lead selenide, ultrathin sheet, -2% biaxial strain in its plane by PBEsol (remark: without LO-TO splitting) => highest zone-center phonon 164 cm-1
LaAgO2 (#166) by PBEsol => volume 19.0 Å³/atom
NiAs-type CuSn by PBEsol => lowest optical phonon at the zone centre (negative if imaginary) 115.0 cm⁻¹
Ta (Im-3m), +1.5% biaxial strain in the (110) plane by LDA => calculated band gap 0.00 eV [expt.: unstrained Ta (Im-3m): band gap = 0 eV (a metal, no gap)]
GeBiSbTe4 (Cm) by rev-vdW-DF2 => formation energy -0.14 eV/atom
TiVO4 (#65), +0.8% biaxial strain in the (100) plane by PBEsol => volume 10.2 Å³/atom
FeCo3 (#123) by r2SCAN => magnetic moment 2.06 μB/atom
titanium orthosilicate (#5), +2% biaxial strain in the (010) plane, other dimensions held by rigid-ion Morse (force field) => energy relative to the unstrained cell 2.156 meV/atom, mean in-plane stress, positive in tension 1.267 GPa